Calculated properties

Compound & Space group & Case & experimental value & Theory & Remark & Result \\
\hline
AgCu2AlO4 & I-42m & - & - & r2SCAN+rVV10 & - & magnetization M 0.2 Bohr magnetons per atom \\
CoSn2I6 & C2/m & on the lattice of CoPb2I6 & - & PBEsol+DMFT & - & largest lasting magnetic moment of any d shell in the paramagnetic regime 2.957 μB; largest equal-time local magnetic moment of any d shell 2.966 μB \\
ScIrZn2 & I4/mmm & - & - & vdW-DF3-opt1 & - & calculated band gap 0.0 eV \\
chalcopyrite ZnSnAs2 & - & (001) in-plane biaxial strain of +1% & - & HSE06 & - & lowest ω_opt(Γ) (< 0 if imaginary) 67.11 1/cm \\
Nb3W2Al & P4/mmm & - & - & PET-OMat-S (machine-learned potential) & without LO-TO splitting & highest optical phonon frequency at Γ 301 1/cm \\
HfThCl8 & I-4m2 & (110) in-plane biaxial strain of +1% & - & r2SCAN & - & static dielectric constant 15 \\
ordered Hf0.5Ti0.5SeTe & P-3m1 & uniaxially strained by +1.5% along [11-20], zero transverse strain & - & HSE06+D3(BJ) & - & calculated band gap 0.0 eV \\
B2Al3P2As3 & R3m & - & - & PET-MAD-S 1.6 (machine-learned potential) & - & Hill shear modulus 60.43 GPa; polycrystalline Young's modulus (Hill) 148.5 GPa; elastic stiffness coefficient c11 167.2 GPa; elastic stiffness coefficient c12 45.57 GPa; elastic stiffness coefficient c13 42.97 GPa; elastic stiffness coefficient c33 230.5 GPa \\
CaAl2Si2-type BaCd2As2 & - & pressure: 1 GPa & BaCd2As2 (P-3m1) at ambient pressure: band gap 0.73 eV (powder, photoluminescence) & r2SCAN & - & calculated band gap 0.7 eV \\
Ti7Au & P4/mmm & - & - & GFN1-xTB (tight binding) & without LO-TO splitting & highest optical phonon frequency at Γ 311 1/cm \\
FrRb2TaO4 & I-42m & (001) in-plane biaxial strain of -1% & - & PET-MAD-S 1.6 (machine-learned potential) & - & elastic strain energy 0.486 meV/atom; avg. in-plane stress (+ = tension) -0.363 GPa \\
MgSe & P3m1 & - & MgSe (zinc blende, F-43m): band gap 4.05 eV (300 K) & r2SCAN+D3(BJ)+SOC & - & calculated minimum direct band gap 3.313 eV \\
LuScS2Cl2 & Pmm2 & - & - & r2SCANh & - & calculated band gap 3.1 eV \\
ScRhPt2 & P4/mmm & - & - & revTPSS & - & density of states within about 0.2 eV of the Fermi energy 0.796 states/eV per atom; mean magnitude of the group velocity on the Fermi surface 4.405 10⁵ m/s \\
HfAgPtPd & Pmmm & - & - & SevenNet-l3i5 (machine-learned potential) & doubtful: it relaxed to a cell whose proportions differ from the given one's by over 8% & Hill shear modulus 39.38 GPa; polycrystalline Young's modulus (Hill) 109.5 GPa; νH 0.391; longitudinal acoustic velocity (polycrystalline average) 3.919 km s⁻¹; S-wave velocity of the polycrystalline material 1.659 km s⁻¹; elastic Debye temperature θD 216.9 K \\
TiWNi2Zn2 & P-3m1 & - & - & PBEsol & without LO-TO splitting & highest optical phonon frequency at Γ 315 1/cm \\
Ta5Ru & Cmmm & +3% [100] uniaxial strain & - & HSE06 & - & average volume per atom 17 Å³/atom \\
SrH2CdO2Cl2 & P3m1 & - & - & HSE06 & - & E_f -1.7 eV atom⁻¹ \\
LiBiH6 & P312 & - & - & HISS+SOC & doubtful & calculated minimum direct band gap 0.904 eV \\
BaPb3Se4 & Cmmm & at the lattice parameters of SrPb3Se4 & - & PET-MAD-S 1.6 (machine-learned potential) & without LO-TO splitting & highest optical phonon frequency at Γ 161 1/cm \\
YCuP2 & I-4m2 & - & - & SevenNet-0 (machine-learned potential) & - & B0 102 GPa \\
CuAg2C3N3S3 & Cm & +3.6% biaxial strain in the (001) plane & - & PBEsol & - & lowest ω_opt(Γ) (< 0 if imaginary) 38.40 1/cm; orientationally averaged electronic relative permittivity εr,∞ 4.017; orientationally averaged refractive index in the long-wavelength limit 2.004 \\
LuMo5 & P4/mmm & -0.5% [100] uniaxial strain & - & PBEsol & - & density of states within about 0.2 eV of the Fermi energy 0.743 states/eV per atom; elastic strain energy 0.406 meV/atom; longitudinal stress in uniaxial tension (+) or compression (−) -1.508 GPa \\
Hf2ZrIn & P4/mmm & - & - & HSE06 & - & calculated band gap 0.0 eV \\
Y2ZrP3 & I4/mmm & (001) in-plane biaxial strain of +0.5% & - & PET-OMat-S (machine-learned potential) & - & lowest ω_opt(Γ) (< 0 if imaginary) 101.2 1/cm \\
Mg4Sc4ZnAg & Cmmm & - & - & PBEsol & doubtful: it relaxed to a cell whose proportions differ from the given one's by over 8% & density of states within about 0.2 eV of the Fermi energy 1.170 states/eV per atom; Hill shear modulus 21.70 GPa; polycrystalline Young's modulus (Hill) 57.42 GPa; νH 0.323; longitudinal acoustic velocity (polycrystalline average) 4.851 km s⁻¹; S-wave velocity of the polycrystalline material 2.482 km s⁻¹ \\
TiTa2Cr & P4/mmm & - & - & MACE-MPA-0 (machine-learned potential) & - & B0 174 GPa \\
Ti2Au2CuZnAl2 & P-4m2 & at the lattice parameters of Sc2Au2CuZnAl2 & - & HSE06 & - & calculated band gap 0.0 eV \\
Ti4NbCo5 & P4/mmm & pressure: 4.5 GPa & - & LDA & - & density of states within about 0.2 eV of the Fermi energy 1.391 states/eV per atom; max. atomic spin moment ms 0.000 μB \\
SbPO4 & Cmcm & - & - & HSE06 & - & calculated band gap 5.0 eV \\
VRh2Pt & Ama2 & - & - & vdW-DF3-opt2 & - & calculated band gap 0.0 eV \\
MgScCu4 & F-43m & - & - & r2SCAN & - & room-temperature resistivity 13 μΩ-cm \\